DFT results

| crystal | space group | case | functional | remark | result | measured |
|---|---|---|---|---|---|---|
| Sn2SSe | Pmn21 | - | HSE06@PBE | - | theoretical energy band gap 0.94 eV | - |
| ordered W0.5Mo0.5Se2 | Pmmn | isolated sheet, layer count 1 | HSE06@PBE | - | theoretical Eg (direct) 2.055 eV | bulk W0.5Mo0.5Se2 (alloy, P63/mmc): smallest direct gap = 1.56 eV (optical absorption at room temperature) |
| BaNiS2 (barium nickel sulfide) | P4/nmm | (100)-oriented surface, 4.3 Å thick film | r2SCAN | doubtful: it includes the strain energy of another functional's geometry | specific surface energy 0.64 J/m^2 | - |
| intermetallic Hf4AgIn | C2/m | - | PET-OMAD-S (machine-learned potential) | - | modulus of rigidity (Hill average) 29.36 GPa; E_Hill 80.58 GPa; Poisson's ratio from the Hill-averaged bulk and shear moduli 0.372; isotropic aggregate VP 3.404 km/s; speed of sound (shear waves, polycrystal) 1.535 km/s; ΘD (elastic) 187.4 K | - |
| Ag2Se (silver selenide) | P212121 | - | PBEsol | - | formation energy from the elements -0.05 eV per atom | formation enthalpy = -43 kJ/mol (298 K, thermochemical tables) |
| CuCl (copper chloride) | P42/ncm | isolated sheet, 4-layer slab | HSE06 | - | E_vac − E_VBM 6.80 eV | - |
| HfZrTiN3 (hafnium zirconium titanium nitride) | Imm2 | - | PBEsol | - | formation energy from the elements -1.93 eV per atom | - |
| ordered Ge0.3Si0.7 | Cm | Ga on the Si site (Ga(Si)) (site 6 of 7), substitution level 1/21 | LDA | doubtful: the k-points may have missed a band edge, or a crossing of bands | theoretical largest gap near EF 0.479 eV; theoretical energy of the lowest unoccupied state relative to the highest occupied state 0.000 eV | Ge0.3Si0.7 (alloy, amorphous): optical gap = 1.5 eV (film, hydrogenated amorphous alloy) |